First-principles data

DFT-r2SCAN gives RhPd3Be4 intermetallic (space group #229) a V/N of 10.9 Å³ per atom.
r2SCAN+rVV10 predicts that HgTeO3 (mercuric tellurite) (space group #39) has a V/N of 14.7 Å³ per atom.
r2SCAN+rVV10 gives Ca3SbI3 (space group #221) a V/N of 36.2 Å³ per atom.
r2SCAN+rVV10 gives TaVTe (tantalum vanadium telluride) (space group #129) a V/N of 20.2 Å³ per atom.
rev-vdW-DF2 gives SbTe (space group #164) a V/N of 32.5 Å³ per atom.
DFT-r2SCAN gives Na6SrSb2S9 (space group R-3) a V/N of 24.9 Å³ per atom.
DFT-r2SCAN predicts that Ti6OsSb (titanium osmium antimonide) (space group #200) has a V/N of 16.6 Å³ per atom.
DFT-r2SCAN gives B-beta caesium tin iodide a V/N of 47.5 Å³ per atom. As measured, CsSnI3 (Pnma) has a volume of 43.59 Å³/atom (300 K, diffraction).
DFT-r2SCAN gives ordered inverse spinel dizinc stannate (space group #91) a V/N of 11.6 Å³ per atom.
DFT-r2SCAN gives Ga2ZnSiN4 (space group #31) a V/N of 10.8 Å³ per atom.
DFT-r2SCAN gives Sc3B2N3 (space group #65) a V/N of 10.2 Å³ per atom.
DFT-r2SCAN predicts that Sc3MgO (space group Pm-3m) has a V/N of 18.0 Å³ per atom.
r2SCAN+rVV10 predicts that Lu2MgSe4 (space group Fd-3m) has a V/N of 26.5 Å³ per atom.
DFT-r2SCAN predicts that KNb3Sn2Bi2 intermetallic (space group #69) has a V/N of 26.6 Å³ per atom.
DFT (LDA) predicts that AgIBr (space group Cm) has a V/N of 28.2 Å³ per atom.
DFT-PBEsol predicts that La7RuPt2 intermetallic (space group #36) has a V/N of 28.4 Å³ per atom.
r2SCAN+rVV10 gives SrHgGeSe4 (space group Ama2) a V/N of 27.8 Å³ per atom. When it is measured, the volume is 27.61 Å³/atom (293 K, diffraction).
r2SCAN+rVV10 gives ZnGe4S5 (space group #156) a V/N of 20.4 Å³ per atom.
DFT-r2SCAN gives TiTaMo2 intermetallic (space group #225) a V/N of 16.2 Å³ per atom.
r2SCAN+rVV10 gives Ba2Ge5Si (space group Amm2) a V/N of 25.1 Å³ per atom.
DFT-r2SCAN predicts that Nb5B3C (space group #63) has a V/N of 12.3 Å³ per atom.
DFT-r2SCAN gives CaPtSi (space group I41md) a V/N of 20.8 Å³ per atom.
DFT-PBEsol gives DyIr2Ga3 intermetallic (space group #191) a V/N of 16.8 Å³ per atom.
DFT-r2SCAN predicts that Sr3Al2N4 (space group Pnna) has a V/N of 15.7 Å³ per atom.
DFT-r2SCAN predicts that rhombohedral ULu6O12 has a V/N of 13.3 Å³ per atom.
DFT-r2SCAN gives W9Al2Si (tungsten aluminum silicide) (space group #131) a V/N of 15.2 Å³ per atom.
DFT-r2SCAN gives Li2OsIr4Zn intermetallic (space group #187) a V/N of 13.8 Å³ per atom.
r2SCAN+rVV10 gives NbKOBr4 (space group #5) (spin polarization neglected) a V/N of 27.1 Å³ per atom.
optB86b-vdW predicts that PbGe2Br3Cl3 (space group #143) has a V/N of 28.3 Å³ per atom.
DFT-HSE06 gives KCaCl3 (potassium calcium trichloride) (space group #160) a V/N of 31.6 Å³ per atom.
DFT-r2SCAN gives SrHgBiH (strontium mercury bismuth hydride) (space group #156) a V/N of 25.2 Å³ per atom.
r2SCAN+rVV10 gives Na4Tl15Te20 (sodium thallium telluride) (space group #5) a V/N of 32.6 Å³ per atom.